formula, symmetry, system, theory, remark, result, lab value
Sr3SiO, "Imma, No. 74", "biaxial ε∥ = +1%, (100) plane", r²SCANh, -, calculated smallest direct gap 0.767 eV, "unstrained Sr3SiO (Pnma): band gap 0.84 eV (powder, diffuse reflectance)"
CdZrN2, "P3m1, No. 156", at the lattice parameters of ZnZrN2, DD-RSH-CAM, -, calculated smallest direct gap 3.296 eV, -
BaLaBS4, "C2/m, No. 12", -, PBEsol, -, calculated smallest direct gap 1.902 eV, -
Ga2SeTe2, Imm2, +0.75% uniaxial strain along [100], HSE06, -, "calculated smallest direct gap 1.945 eV; energy relative to the unstrained cell 0.286 meV/atom; uniaxial stress, positive in tension 0.493 GPa", "unstrained Ga2SeTe2 (defect zincblende, vacancies without long-range order, F-43m): band gap 1.27 eV (optical transmission and reflectance)"
cubic pyrochlore calcium pyrotantalate, -, -, DD-RSH-CAM, -, calculated smallest direct gap 4.557 eV, -
TlAg2BiCl6, "R-3, No. 148", -, PBEsol, -, calculated smallest direct gap 2.766 eV, -
BaF2, P4/nmm, -1% uniaxial strain along [110], PBEsol+D3, "doubtful: the pseudopotential, basis or grid may have caused an error", calculated smallest direct gap 6.527 eV, "unstrained BaF2 (fluorite, Fm-3m): smallest direct gap 11.0 eV (single crystal, Γ15-Γ1 interband transition, above exciton peak, reflection spectra)"
InAl3P4, Amm2, -, RS-DDH, -, calculated smallest direct gap 2.154 eV, -
Be4Zn2Se5Te, "P3m1, No. 156", "biaxial ε∥ = +1%, (0001) plane", PBEsol0, -, calculated smallest direct gap 3.473 eV, -
Al2NAs, "Pmma, No. 51", at the lattice parameters of Al2NP, HSE06+D3, -, calculated smallest direct gap 0.762 eV, -
AgAl3In2Se8, "P-4, No. 81", -, GW (G0W0 from HSE06), -, calculated smallest direct gap 2.405 eV; median energy of the optical transitions 6.838 eV, -
MgCdC2O6, "R-3, No. 148", at the lattice parameters of MgFeC2O6, B3PW91, -, calculated smallest direct gap 7.224 eV, -
Ge4SeTe3, "Cm, No. 8", -, HSE12, -, calculated smallest direct gap 1.123 eV, -
Ga2B2P3Sb, "R3m, No. 160", "(0001)-plane biaxial strain: +4.5%, cell clamped out of plane", HSE06, -, "calculated smallest direct gap 0.866 eV; hole mass (harmonic mean over directions) 0.221 m_e; energy relative to the unstrained cell 51.11 meV/atom; mean in-plane stress, positive in tension 9.397 GPa", -
BaPb2Te3, "P-3m1, No. 164", -, r2SCAN, -, calculated smallest direct gap 1.609 eV, -
GeH3BrClF, "Pnma, No. 62", -, LDA, -, calculated smallest direct gap 2.277 eV, -
Sn4PbCdSe6, "C2/m, No. 12", -, HSE06, -, calculated smallest direct gap 0.598 eV; median energy of the optical transitions 2.432 eV, -
Sn3Pb3S2Te4, "Pm, No. 6", uniaxial strain ∥ [100]: -0.5%, LDA, doubtful: the gap is so narrow that the bands may be crossed or inverted, calculated smallest direct gap 0.060 eV, -
Sc3CuSiS7, P63, -, SCAN+rVV10, "doubtful: the k-points may have missed a band edge, or a crossing of bands", calculated smallest direct gap 1.913 eV, -
GaB2N2As, "Fmm2, No. 42", -, DD-PBE0, -, calculated smallest direct gap 1.695 eV, -
LiI, P63/mmc, -, vdW-DF-C09, -, calculated smallest direct gap 4.639 eV, "LiI (rock salt, Fm-3m): band gap 6.1 eV (mostly low-temperature values)"
Sr2YTaO6, P21/c, at 4 GPa, HSE06, -, calculated smallest direct gap 5.553 eV, "Sr2YTaO6 (P21/c) at ambient pressure: band gap 4.7 eV (powder, diffuse reflectance)"
Rb2LaBiS4, "P2/m, No. 10", at 1 GPa, sX-LDA, -, calculated smallest direct gap 2.543 eV, -
hcp argon, "P63/mmc, No. 194", at 4 GPa, HISS, -, calculated smallest direct gap 11.79 eV; hole mass (harmonic mean over directions) 1.768 m_e, Ar (Fm-3m) at ambient pressure: band gap 14.16 eV (limit of the j=3/2 exciton series)
BeZn3Te4, "P-4m2, No. 115", -, HSE06, -, calculated smallest direct gap 2.623 eV, -
Ag2HfSeO6, "Fm-3m, No. 225", -, HSE06, -, calculated smallest direct gap 3.287 eV, -
SbAs7O12, "P1, No. 1", -, r²SCAN+D3(BJ), -, calculated smallest direct gap 3.272 eV, -
Ca2Pb2SbPAs2, "P1, No. 1", -, r2SCAN, -, calculated smallest direct gap 0.417 eV, -
HfZrSi2C4, "P3m1, No. 156", "biaxial ε∥ = +3%, (0001) plane", HSE06, -, calculated smallest direct gap 1.779 eV; median energy of the optical transitions 5.176 eV, -
Ga5As2Sb3, "I-4m2, No. 119", "ε = +2.4% along [110], all other strain components zero", GW (G0W0 from r²SCAN), -, calculated smallest direct gap 0.725 eV, -
CsH, Pm-3m, "+3% biaxial strain in the (111) plane, other dimensions held", GW (G0W0 from PBE), -, calculated smallest direct gap 4.457 eV, CsH (Fm-3m): band gap 4.4 eV (at zero pressure)
Ge2S3H2, "R-3, No. 148", -, GW (G0W0 from r²SCAN), -, calculated smallest direct gap 4.727 eV, -